First-principles data

double perovskite Ba₂CoMoO₆, at a pressure of 5 GPa; HSE03; largest single-site spin moment (m_max): 2.729 μ_B; vs measured: Ba2CoMoO6 (Fm-3m) at ambient pressure: ordered moment 2 μB (for Co, 4 K, neutron diffraction)
rhombohedral VAlO₃ in R3c, FM ordering; PBE+U; largest single-site spin moment (m_max): 1.916 μ_B
hexagonal GdCl₃; PBEsol; largest single-site spin moment (m_max): 6.791 μ_B
LiVI₄, two-dimensional crystal; AM05 (remark: not the ground state); largest single-site spin moment (m_max): 2.178 μ_B